Computed values

r²SCAN gives IrAl₃ (#194) (biaxial ε∥ = -4.5%, (0001) plane) an a-axis length of 4.078 angstrom, a lattice parameter c of 7.861 angstrom, a density of 8.013 g/cm³, an average nearest-neighbor distance ⟨dNN⟩ of 2.474 angstrom, a d_min(Al–first shell) of 2.354 angstrom and a longest Al–neighbour distance in the first coordination sphere of 2.708 angstrom. Experiment gives unstrained IrAl3 (Na3As type, P63/mmc) c = 7.756 Å.
HSE06@PBE predicts that BeZnS₂ (#156) has a calculated Eg (direct) of 4.485 eV.
GGA-PBE gives monoclinic ZrO₂ (#14) (under 3 GPa) a volume per atom of 12 Å³ per atom. Experiment gives ZrO2 (P21/c) at ambient pressure a volume of 11.74 Å³/atom (diffraction).
PET-OMat-S (machine-learned potential) gives YAlN2 (P3m1) a B0 of 129 GPa.